Cu2HgSnS4 (I-42m), -1.5% uniaxial strain along [100] / DFT-PBEsol / calculated band gap 0.0 eV; vs measured: unstrained Cu2HgSnS4 (I-42m): optical gap 0.9 eV (at an unstated temperature)
Ti2Nb2NiAl7 (Imm2) / DFT-PBEsol / formation energy -0.4 eV/atom
Gd2Sn2O7 (Fd-3m), shear strain of +5.4% between the [110] and [001] directions / DFT (r2SCAN) / largest spin moment on one atom 6.751 μB; vs measured: unstrained Gd2Sn2O7 (pyrochlore, Fd-3m): ordered moment 6 μB (for Gd, 0.1 K, powder neutron diffraction)
Co7Sn (Fm-3m) / optB88-vdW+SOC / calculated band gap 0.0 eV
Ge2Te5 (C2/m), shear strain of +1.8% between the [100] and [010] directions / DFT (LDA) / calculated smallest direct gap 0.247 eV
ZrSSe (Pmn2_1) / r²SCAN+D3(BJ) / volume 25 Å³/atom
Zn4In2AsPN8 (Pm) / M11 / calculated smallest direct gap 8.201 eV
CoGaAl2 (Cmcm) / TM (remark: doubtful: it includes the strain energy of another functional's geometry) / formation energy -0.3 eV/atom